DFT results

AgBi2O2(PO4) (P21), (100) facet by r²SCAN+rVV10 → E_surf 0.7 J m⁻²
WMoO6 (tungsten molybdenum oxide) (P21/c), (001) facet by r²SCAN+rVV10 → E_vac − E_VBM (semilocal DFT) 8.74 eV, EA (semi-local DFT) 7.33 eV
KSc4Zr4Nb2C9F2 (R3m) by r²SCAN+rVV10 → magnetization M 0.0 μB per atom
YO(O2) (C2/m) by r²SCAN+rVV10 → magnetization M 0.0 μB per atom
LaGdCl6 (R3) by r2SCAN → mean atomic volume 35 Å^3/atom
VSiO(PO4)2 (P4/ncc) by r²SCAN+U → shear modulus 48 GPa, elastic modulus (E) 100 GPa
Hf2TaO5N (P21/c) by HSE06 → calculated electronic band gap 4.5 eV
Bi2Si3O9 (P63/m) by HSE06 → calculated electronic band gap 5.1 eV
Ti-Pd-Zn compound TiPd4Zn3 (Im-3m) by r2SCAN (remark: the magnetic order is undecided) → magnetization M 0.1 μB per atom
CdS (cadmium sulfide) (C2/m) by r²SCAN+rVV10 → formation energy per atom -0.7 eV/atom; vs measured: CdS (hexagonal, P63mc): formation enthalpy -149.4 kJ/mol (298 K)
Ti9Si2C8 (P-3m1), rich: C by r2SCAN → E_surf for the lowest-energy termination of the most easily formed face in the C-rich limit 1.86 J m⁻², WF of the most easily formed facet in its most stable termination at the carbon-rich chemical potential limit 5.07 eV
Na5WSbSe8 (C2), element: Na by a learned potential, harmonic, on a structure that the potential relaxed and DFT didn't → lowest zone-center optical phonon frequency (MLIP, imaginary shown as negative) 28 cm⁻¹, MLIP highest zone-center phonon frequency without the non-analytical correction 317 cm⁻¹, lowest cell-doubling zone-boundary phonon frequency (MLIP, imaginary modes shown as negative) 17 cm⁻¹, imaginary soft-mode frequency from an ML potential (most negative value, 0 if none) 0 cm⁻¹, highest phonon wavenumber calculated with a machine-learning force field 319 cm⁻¹, ⟨ωph⟩ (ML potential) 131 cm⁻¹
HfGeO4 (I41/a) by G₀W₀@r²SCAN → calculated fundamental band gap from G₀W₀ 6.91 eV
Rb4SiO4 (I-4), (100) facet by r2SCAN → E_surf 0.3 J m⁻²
AuScO2 (P63/mmc), (20-21) surface by r2SCAN (remark: may be polar) → E_surf 1.1 J m⁻²
Mn3P (I-4) by r2SCAN → mean atomic volume 13 Å^3/atom; vs measured: volume 12.13 Å³/atom (diffraction)
Sr3Be2ZnSi3 (strontium beryllium zinc silicide) (Cmcm), (311) facet by r2SCAN → E_surf 1.0 J m⁻²
Sr4Ti3GeO12 (P4/mmm), (001) surface by r2SCAN → E_surf 1.2 J m⁻²
Sb20S3F54 (P1) by r²SCAN+rVV10 → mean atomic volume 16 Å^3/atom
AcNi2Sb2 (P4/nmm) by r2SCAN → calculated electronic band gap 0.0 eV
Ba2InBi2F (barium indium bismuth fluoride) (P42/mcm) by r²SCAN+rVV10 → theoretical density 6.79 g/cm^3, atomisation energy per atom 3.82 eV/atom
Y4Mg4ON2Se5BrF (P-1) by r²SCAN+rVV10 → formation energy per atom -2.2 eV/atom
VBO4 (P3121) by r²SCAN+U → bulk modulus B 37 GPa
TaRuTe4 (tantalum ruthenium telluride) (C2/m), NSP calculation by r2SCAN → mean atomic volume 28 Å^3/atom
Zr36Ni11N12I (Pmm2) by r2SCAN → magnetization M 0.0 μB per atom
W-Os-Ir compound W14Os3Ir15 (P21/m) by r2SCAN → formation energy per atom -0.3 eV/atom
Fe11V2O4(PO4)7 (P1) by r²SCAN+U → maximum atomic magnetic moment μ_max 3.50 Bohr magnetons, saturation magnetization 0.02 T, energy gain of the FM state over the most stable alternative spin configuration -14.7 meV per magnetic atom
SrZrN2 (strontium zirconium nitride) (P63/mmc) by r2SCAN → calculated electronic band gap 0.8 eV
Hf5O9S (Pca21) by r2SCAN → bulk modulus B 189 GPa
Cu2TeBr (R3m) by rev-vdW-DF2 → mean atomic volume 24 Å^3/atom
YbIrGaGe (ytterbium iridium gallium germanide) (Pnma) by r2SCAN → formation energy per atom -0.7 eV/atom
V-W-Re-Al compound V3WRe5Al (P4mm), (001) facet by r2SCAN → E_surf 2.8 J m⁻²